Calculated properties

formula	symmetry	system	observed	method	remark	result
AgPd2Sn	P4/mmm	-	-	r2SCAN	-	mean atomic volume 16.9 Å³/atom
InRh2Ti	Fm-3m	constrained to the MgRh2In lattice	-	HSE06	-	lowest q = 0 optical phonon frequency ν_opt (minus sign if imaginary) 142.5 1/cm
In2O6SnZn	R3	-	-	PBEsol+D3(BJ)	doubtful: it includes the strain energy of another functional's geometry	enthalpy of formation -1.67 eV per atom
Ag2CsKS4Zr	P2	-1.2% (010) biaxial strain	-	r2SCAN	-	lowest q = 0 optical phonon frequency ν_opt (minus sign if imaginary) 25.12 1/cm; average electronic part of the relative permittivity 4.368; direction-averaged n(0) 2.090
HfK2MgTe4	I-42m	-	-	HSE06	-	enthalpy of formation -1.06 eV per atom
alpha-Sn	-	+1% (111) biaxial strain	-	optB88-vdW	-	density of states N(E) averaged over approximately E_F ± 0.2 eV 0.104 states/eV per atom; strain energy 1.645 meV/atom; half-trace of the in-plane stress tensor (compression negative) 0.738 GPa
CdMgTe2	P-4m2	+3% (001) biaxial strain	-	r2SCAN	-	strain perpendicular to the (001) plane -4.244 %
KIn3Br4	Cmmm	-	-	LDA	doubtful: it includes the strain energy of another functional's geometry	enthalpy of formation -1.04 eV per atom
MgAl2S4	P-42m	-	-	r2SCAN+D3(BJ)-ATM	-	static dielectric constant κ 6.8
T2-Al2C2Mg	-	-	volume 11.49 Å³/atom (298 K, diffraction)	LAK	-	mean atomic volume 11.3 Å³/atom
Ag2SiSn	P4/mmm	-	-	r2SCAN	-	enthalpy of formation 0.35 eV per atom
AlGaN4Sc2	C2/m	at 8 gigapascals	-	r2SCAN	-	mean atomic volume 9.8 Å³/atom
CaIn4Zn2	I4/mmm	-	-	r2SCAN	-	mean atomic volume 23.5 Å³/atom
Pb4S2SeSn2Te3	C2	-	-	HSE06	-	calculated E_gap 0.60 eV
Ba2HfO6Pd	Fm-3m	-	-	PBEsol	doubtful	effective mass of electrons 0.42 mₑ
FePd2Pt	P4/mmm	-	-	rVV10	-	density of states N(E) averaged over approximately E_F ± 0.4 eV 1.074 states/eV per atom; degree of spin polarisation around E_F -46.49 %; highest spin moment of any atom 3.169 μ_B
AlBGa4N6	R3	-	-	HSE06	-	lowest q = 0 optical phonon frequency ν_opt (minus sign if imaginary) 166.7 1/cm
c-HfO2	-	-	-	WC	-	lowest q = 0 optical phonon frequency ν_opt (minus sign if imaginary) 255.5 1/cm
Pb3SSeTe	I4mm	-	-	r2SCAN+SOC	-	mean atomic volume 31.0 Å³/atom
PdSbSr	P63/mmc	-	-	HSE03+SOC	-	mean atomic volume 27.4 Å³/atom
Mg2CdZnTe4	Cm	-	-	PBEsol	-	mean atomic volume 32.2 Å³/atom
LaAuS2	R-3m	-	-	r2SCAN	-	effective mass of electrons 0.78 mₑ
CdKNaO2	C2/m	-	-	HSE06	-	ρ_calc 3.974 g/cc; average nearest-neighbor distance 2.331 Å; a 12.72 Å; length of lattice vector b 3.735 Å; cell length c 9.065 Å; β (conventional cell) 126.7 degrees
VAu	P4/nmm	-	-	r2SCAN+SOC	-	density of states N(E) averaged over approximately E_F ± 0.2 eV 0.609 states/eV per atom; highest spin moment of any atom 0.812 μ_B; largest orbital moment magnitude on any atom 0.003 μ_B
As2BaCdSr	Cmc21	-3% equibiaxial strain in (001), other strain components zero	-	r2SCAN	-	strain energy 21.34 meV/atom; half-trace of the in-plane stress tensor (compression negative) -3.987 GPa
GeSi4Sn3	R3m	-2% (0001) biaxial strain	-	HSE06	-	mean atomic volume 24.8 Å³/atom
MgO3Zn2	P3m1	-	-	LDA	doubtful: it includes the strain energy of another functional's geometry	enthalpy of formation -2.09 eV per atom
AlAsGa5N5	P3m1	-	-	PBEsol+D3	-	enthalpy of formation -0.43 eV per atom
Zn2InGa3O8	R-3m	-	-	MACE-MPA-0 (machine-learned potential)	-	compression modulus 159 GPa
InAlPAs	Pmm2	-	-	revTPSS	doubtful: it includes the strain energy of another functional's geometry	enthalpy of formation -0.33 eV per atom
corundum-type O3V2	-	-	-	OFR2	-	net magnetic moment μ 0.80 Bohr magnetons per atom
tetragonal scheelite BiO4V	-	ε = +2% along [001], all other strain components zero	-	HSE06	-	calculated E_gap 3.38 eV